DFT results

rock-salt AgF [Fm-3m, cubic]; DFT-LDA; V/N 13.7 A^3/atom; vs lab value: volume 14.89 Å³/atom (diffraction)
In3GaN4 [P-43m, cubic]; DFT (PBEsol); V/N 14.4 A^3/atom
clausthalite (PbSe), (001) plane strained biaxially by +2%; r2SCAN meta-GGA; V/N 30.4 A^3/atom; vs lab value: unstrained PbSe (Fm-3m): volume 28.67 Å³/atom (298 K, diffraction)
Ba2Cd2BiAsF2 [P4mm], +0.5% biaxial strain in the (001) plane; PET-MAD-S 1.6+D3(BJ) (machine-learned potential); V/N 24.7 A^3/atom